Formula	Space group	Case	Functional	Remark	Result	expt.
dyscrasite (Ag3Sb)	Pmm2, #25	-	LDA	-	volume per atom 18 Å³/atom	volume 18.93 Å³/atom (diffraction)
ordered W0.5Mo0.5O3	Amm2, #38	free-standing 2D crystal, 2 monolayers	rVV10	doubtful	work function φ 8.8 eV	-
ordered CoSi0.75Ge0.25	R3, #146	-	SevenNet-l3i5+D3(BJ) (machine-learned potential)	-	Γ-point frequency of the computational cell's topmost phonon branch 422.5 cm⁻¹; enthalpy of mixing ΔH_mix from the P213 end members CoSi and CoGe 11.61 meV/atom	-
FePtGa2(110) surface	P4/mmm, #123	4.2-Å-thick slab	PW91	doubtful	work function φ 4.6 eV	-
Sb2Te3 (antimony telluride)	R-3m, #166	free-standing 2D crystal, 2 monolayers	revPBE+D3(BJ)	-	electron affinity χ 4.1 eV	-
w-boron nitride(10-10) surface	P6_3mc, #186	8.8-Å-thick slab	PBEsol	-	ionisation energy 6.2 eV	-
Li2AgSn2	I41/amd	-	PBEsol	-	unit-cell parameter a 4.551 Å; unit-cell parameter c 19.81 Å; mass density 5.817 g cm⁻³; mean NN distance 2.734 Å; shortest nearest-neighbor distance 2.726 Å	a = 4.563, c = 20.182 Å (single crystal, single-crystal X-ray diffraction)
Al5BN4P2	P3m1, #156	-	r2SCAN	-	electronic DOS in a window of about ±0.4 eV centered on the Fermi energy 0.112 states/eV per atom	-
CuAlTe2 (copper aluminum ditelluride)	R-3m, #166	-	PBEsol	-	electronic DOS in a window of about ±0.2 eV centered on the Fermi energy 0.459 states/eV per atom; average Fermi velocity 5.987 10⁵ m/s	-
β-Si3N4	P63/m	Al substituting for Si, 16.7% Al	mBJ	-	largest atomic spin magnetic moment 0.331 μB	-
NbWO4(100) surface	Cmmm, #65	14.0-Å-thick slab	r2SCAN	-	electronic DOS in a window of about ±0.2 eV centered on the Fermi energy 0.496 states/eV per atom	-
Hf2SnTe6	P-3m1, #164	-	PBE+D3(BJ)	-	electronic DOS in a window of about ±0.4 eV centered on the Fermi energy 0.354 states/eV per atom	-
SiC (silicon carbide)	P-6m2, #187	(11-20)-oriented surface, 7.7-Å-thick slab	PBE	-	calculated E_g^dir 1.044 eV	bulk SiC (3C, F-43m): smallest direct gap 6.0 eV (298 K)
Ru (ruthenium)	-	(10-10)-oriented surface, 9.3-Å-thick slab	PBEsol	doubtful: it includes the strain energy of another functional's geometry	surface formation energy 3.4 J/m2	-
α-zirconium nitride bromide	-	free-standing 2D crystal, 3 monolayers	LDA	-	ionisation energy 6.6 eV	-
CoSbO4	Imma, #74	-	PBEsol	-	volume per atom 12 Å³/atom	-